Calculated properties

Within DFT-PBEsol, Ag2ZnPbS4 (I-4, #82) is found to have an atomic volume of 23.0 Å³/atom.
MgHfCu4Zn2 (P4/mmm, #123) was studied in GAM, where its atomic volume equals 15.1 Å³/atom.
Within DFT-PBEsol, CdIn2SnN4 (I-42m, #121) is found to have an atomic volume of 15.5 Å³/atom.
Within r2SCAN+rVV10, Ti2Co (I4/mmm, #139) (external pressure of 4 GPa) is found to have an atomic volume of 13.9 Å³/atom. In experiments on Ti2Co (Fd-3m) at ambient pressure, the volume is 12.70 Å³/atom (diffraction).
Sr3LaO4 (C2/m, #12) was studied in DFT-HSE06, where its atomic volume equals 17.0 Å³/atom.
Within Stillinger-Weber (force field), Zn5S2Se3 (Imm2, #44) (uniaxial strain ∥ [010]: +2.4%) is found to have an atomic volume of 21.9 Å³/atom.
Bi2S2Te (Cm) was studied in rVV10, where its atomic volume equals 29.6 Å³/atom.
Within DFT-PBEsol, 2H-ScCuO2 (P63/mmc, #194) (external pressure of 2.5 GPa) is found to have an atomic volume of 12.4 Å³/atom. Measurements on ScCuO2 (P63/mmc) at ambient pressure find a volume of 12.74 Å³/atom (290 K, diffraction).
V3Fe (Pm-3n) (-0.75% biaxial strain in the (001) plane) was studied in DFT-r2SCAN, where its atomic volume equals 12.2 Å³/atom.
InGaSe2 (R3m) was studied in DFT (LDA), where its atomic volume equals 21.5 Å³/atom.
omega-phase Nb (uniaxial strain ∥ [1-100]: +3%) was studied in GFN1-xTB (tight binding), where its atomic volume equals 19.8 Å³/atom. In the lab, unstrained Nb (Im-3m) shows a volume of 17.98 Å³/atom (diffraction).
Within DFT-PBEsol, CdHgS2 (P-4m2, #115) (1:1 superlattice) is found to have an atomic volume of 25.0 Å³/atom.
D019 LaAl3 was studied in DFT-r2SCAN, where its atomic volume equals 22.5 Å³/atom.
ZrS3 (P21/m, #11) (uniaxial strain ∥ [100]: +2.25%) was studied in rev-vdW-DF2, where its atomic volume equals 21.1 Å³/atom.
TaIrCu4 (F-43m, #216) was studied in PET-OMat-S (machine-learned potential), where its atomic volume equals 12.9 Å³/atom.
Within DFT-PBEsol, Ca2ZrPbO6 (R3, #146) is found to have an atomic volume of 13.5 Å³/atom.
In4PAs2Sb (R3m, #160) was studied in DFT-HSE06, where its atomic volume equals 29.3 Å³/atom.
Ge5Si2C (Cmm2) (at 8 GPa) was studied in DFT-PBEsol, where its atomic volume equals 17.4 Å³/atom.
Co2Fe (C2/c, #15) (uniaxial strain ∥ [010]: +2.4%) was studied in SevenNet-0 (machine-learned potential), where its atomic volume equals 11.1 Å³/atom.
Within DFT-r2SCAN, HfSeH2 (R3m, #160) (-2.25% biaxial strain parallel to (0001)) is found to have an atomic volume of 11.5 Å³/atom.
Within DFT (LDA), Cs2GeP2 (Ibam, #72) (-2.4% biaxial strain parallel to (100)) is found to have an atomic volume of 30.8 Å³/atom.
Within TPSS, TiV2C2 (R-3m, #166) is found to have an atomic volume of 10.6 Å³/atom.
V5Ni (P2/m, #10) was studied in BEEF-vdW, where its atomic volume equals 13.0 Å³/atom.
Within DFT (LDA), SrNiSO6 (P312, #149) is found to have an atomic volume of 11.0 Å³/atom.
Within MACE-MPA-0 (machine-learned potential), Ru2AgNi (P4mm) is found to have an atomic volume of 14.1 Å³/atom.
Within GFN1-xTB (tight binding), PbSe (P63/mmc, #194) is found to have an atomic volume of 26.2 Å³/atom. Experiment gives PbSe (Fm-3m) a volume of 28.71 Å³/atom (diffraction).
Within SCAN+rVV10, Ta2VMo2 (R-3m) is found to have an atomic volume of 15.8 Å³/atom.
PdAl2 (Fm-3m) was studied in DFT-PBEsol, where its atomic volume equals 17.0 Å³/atom.
LaAlO3 (Imma) was studied in rSCAN, where its atomic volume equals 10.8 Å³/atom. Experiment gives LaAlO3 (Pm-3m) a volume of 11.11 Å³/atom (diffraction).
Ni2PtAg3Bi6 (R-3, #148) was studied in DFT-r2SCAN, where its atomic volume equals 23.3 Å³/atom.
YSbO2F2 (P-4m2, #115) was studied in optB88-vdW, where its atomic volume equals 14.1 Å³/atom.
Within r2SCAN+D3(BJ), Bi3SbP4S4 (P1, #1) is found to have an atomic volume of 26.5 Å³/atom.